Calculations on AuGaS₂ in R3̄m with GGA-PBEsol yield a calculated band gap of 0.5 eV.
With HSEsol, we obtain for the (110) surface of Mg2SeTe in P4/mmm (17.1 Å film) a calculated band gap of 1.7 eV.
With HSE, we obtain for Ni₆GaAl₅ in Cmmm a calculated band gap of 0.0 eV.
With N12-SX, we obtain for ordered Ga₀.₂Al₀.₈P₀.₈As₀.₂ in Imm2 a calculated band gap of 2.1 eV.
Calculations on ordered HgTe₀.₅S₀.₅ in P1 with r2SCANh yield a calculated band gap of 1.3 eV.
With HSE, we obtain for the (010) Sr₂CaP₄ surface in Fdd2 (d_slab = 12.8 Å) a calculated band gap of 1.6 eV.
Calculations on HfNiGe₂ in Pmn2₁ with r²SCAN yield a calculated band gap of 0.0 eV.
Calculations on InPd2SnBi in C2/m with HSE yield a calculated band gap of 0.0 eV.
Calculations on the (112̄0) LaFe surface in R3̄m (d_slab = 3.9 Å) with HSEsol yield a calculated band gap of 0.0 eV.
As measured, Cr2B (I4/mcm) has a band gap of 0 eV (tetragonal, metallic, no gap). Calculations on Cr2B in I4/mcm with MVS yield a calculated band gap of 0.0 eV.
Calculations on a thin (100)-oriented layer of HfAu₄Ga (~7 Å slab cut parallel to {110} of the tetragonal parent structure, with Pd occupying the outermost Au sites) with HSE yield a calculated band gap of 0.0 eV.
Calculations on the (101) RbSrCl₂Br surface in P4/mbm (d_slab = 7.0 Å) with HSE (remark: doubtful: the cells may differ in a second way, such as a distortion that only some of them made, so their differences needn't come from the stated change) yield a calculated band gap of 5.4 eV.
With HSE, we obtain for the (100) surface of Ni4GeSi3 in Pmn21 (8.3 Å film) a calculated band gap of 0.0 eV.
Experimentally, Pd2Si (P-62m) has a band gap of 0 eV (a metal, no gap). With HSEsol, we obtain for dipalladium silicide in P6̄2m a calculated band gap of 0.0 eV.
With HISS, we obtain for the (110) BaMgH₄ surface in Cmcm (d_slab = 11.8 Å) a calculated band gap of 3.4 eV.
With GGA-PBEsol, we obtain for the (110) V₂CrCo surface in P4/mmm (d_slab = 8.1 Å) a calculated band gap of 0.0 eV.
Calculations on AuCu8 in I4/mmm with HSE yield a calculated band gap of 0.0 eV.
With HSE, we obtain for the (010) PdAu₂Sn₄ surface in C2/m (d_slab = 10.4 Å) a calculated band gap of 0.0 eV.
Calculations on the (001) surface of Ti5VRh6 in Immm (12.1 Å film) with HISS yield a calculated band gap of 0.0 eV.
Experiment gives bulk WB (Cmcm) a band gap of 0 eV (a metal, no gap). With r2SCAN+rVV10, we obtain for the (100) surface of beta-WB in Cmcm (6.3 Å film) a calculated band gap of 0.0 eV.
With HSE, we obtain for Ba₆Pt₂Au in P3̄1m a calculated band gap of 0.0 eV.
Experiment gives bulk HfO2 (phase not stated) a band gap of 5.65 eV (indirect). With PBE0@PBE, we obtain for the (100) t-hafnium dioxide surface (d_slab = 7.1 Å) (remark: doubtful: the cells may differ in a second way, such as a distortion that only some of them made, so their differences needn't come from the stated change) a calculated band gap of 6.2 eV.
With HSE, we obtain for the (112̄0) BaPtZnIn surface in R3m (d_slab = 4.5 Å) a calculated band gap of 0.0 eV.
With HSEsol+SOC, we obtain for the (100) ZnSb₂ surface in P2₁/c (d_slab = 9.8 Å) a calculated band gap of 1.1 eV.